DFT results

With DFT-HSE06, we obtain for the (101) facet of Mo4Nb5 in I4/mmm, no. 139 (t_film = 12.1 Å) a density of states within about 0.2 eV of the Fermi level of 0.703 states/eV per atom. With HISS, we obtain for the (001) facet of AgAu8Pd2 in C2/m, no. 12 (t_film = 12.3 Å) (remark: doubtful: it includes the strain energy of another functional's geometry) a surface energy of 1.26 J/m2. Calculations on GaNi7P2 in I4/mmm, no. 139 with MACE-MPA-0 (machine-learned potential) yield an elastic constant C44 of 92.71 GPa, a Poisson's ratio (Hill average) of 0.325, a longitudinal speed of sound in a polycrystal of 6.053 km/s, a transverse speed of sound in a polycrystal of 3.081 km/s and an elastic Debye temperature of 451.4 K. Calculations on a neutral Hf interstitial in Hf5Co2Au in I4/mcm (32-atom cell) with vdW-DF-cx yield a density of states within about 0.4 eV of the Fermi level of 0.929 states/eV per atom. Calculations on gold(III) oxide in Fdd2, no. 43 with DFT (LDA) (remark: doubtful: it includes the strain energy of another functional's geometry) yield a formation energy of -0.26 eV/atom. Experiment gives Au2O3 (Fdd2) a formation enthalpy of -13 kJ/mol, or -0.027 eV per atom (by differential scanning calorimetry). With DFT-PBEsol, we obtain for Li4NaNBr2 in R-3m, no. 166 a bulk modulus of 34 GPa. With DFT-r2SCAN, we obtain for the In_{Zn} defect in orthorhombic copper zinc silicon selenide (1/4 substitution) a lattice constant a of 7.916 Å, a lattice constant b of 6.761 Å, a lattice constant c of 6.481 Å, a mean distance from the doped site to its 4 nearest neighbours of 2.753 Å and a change in volume per atom of 2.603 %. With HSEsol, we obtain for the (0001) facet of ZnMg4Ca2 in R-3m, no. 166 (t_film = 22.2 Å) a density of states within about 0.2 eV of the Fermi level of 0.481 states/eV per atom. With DFT-HSE06, we obtain for AgPtRu2 in R3m, no. 160 (remark: doubtful: it includes the strain energy of another functional's geometry) a formation energy of 0.13 eV/atom. With DFT-HSE06, we obtain for the Ag_{Ga} defect in chromium gallium carbide MAX phase (1/8 substitution) a density of states within about 0.4 eV of the Fermi level of 0.351 states/eV per atom. Calculations on Ta3Al2 in P4/mbm with WC yield a calculated band gap of 0.00 eV. With PBEsol+SOC, we obtain for WHfMn2O8 in Cmmm, no. 65 (remark: not the ground state; doubtful: the gap is so narrow that the bands may be inverted) a hole mass (harmonic mean over directions) of 0.651 m_e.